Q: What does HSE12s give for Ti3ZnAlIn (space group I4/mmm)?
A: The calculated band gap is 0.00 eV.

Q: What does DFT-HSE06 give for zinc-blende mercury telluride (pressure: 4 GPa)?
A: The calculated smallest direct gap is 0.195 eV.
When HgTe (F-43m) at ambient pressure is measured, the band gap is 0 eV (a semimetal, at an unstated temperature).

Q: What does PET-MAD-S 1.6 (machine-learned potential) give for orthorhombic VMoP2 (vanadium molybdenum phosphide) (space group Pmc21, orthorhombic) (remark: without LO-TO splitting)?
A: The top optical phonon is 408 cm⁻¹.

Task: estimate the DFT-HSE06 result for monoclinic C2CoN2S2 (space group C2/m, monoclinic) (pressure: 2 GPa).
Answer: net moment 0.43 μB per atom

Q: What does DFT-r2SCAN give for tetragonal W-Zn-Al compound WZnAl2 (space group I-4m2, tetragonal) ((001) in-plane biaxial strain of +1%)?
A: The lattice constant a is 3.740 Å, the lattice constant c is 8.416 Å, the density is 8.553 g/cm³, the mean distance to the nearest neighbour is 2.645 Å, the shortest distance from W to its first shell of neighbours is 2.645 Å and the longest distance from W to its first shell of neighbours is 2.815 Å.

Q: What does DFT-r2SCAN give for tetragonal BaCu2As2 (barium copper arsenide) (space group P4/nmm, tetragonal) (strained +3.6% in shear between [001] and [100]) (remark: without LO-TO splitting)?
A: The top optical phonon is 192 cm⁻¹.

Q: What does DFT-HSE06 give for La2GaAl2Ge (space group P-6m2)?
A: The volume is 24.0 Å³ per atom.

Task: estimate the revPBE0 result for Zn3CdSSeTe2 (space group Cm).
Answer: volume 27.0 Å³ per atom

Q: What does DFT-PBEsol give for monoclinic barium triselenide (space group Pc, monoclinic)?
A: The mean electron mass is 0.16 electron masses.

Task: estimate the DFT-r2SCAN result for tetragonal Ru-Zn compound Ru3Zn (space group P4/mmm, tetragonal) (using the Co3Zn cell parameters) (remark: without LO-TO splitting).
Answer: top optical phonon 353 cm⁻¹

Q: What does DFT-r2SCAN give for rhombohedral Al5As5Ga2P2 (space group R3m, rhombohedral) (remark: without LO-TO splitting)?
A: The top optical phonon is 448 cm⁻¹.

Task: estimate the DFT-PBEsol result for triclinic zinc orthovanadate (space group P-1, triclinic) (remark: without LO-TO splitting).
Answer: top optical phonon 894 cm⁻¹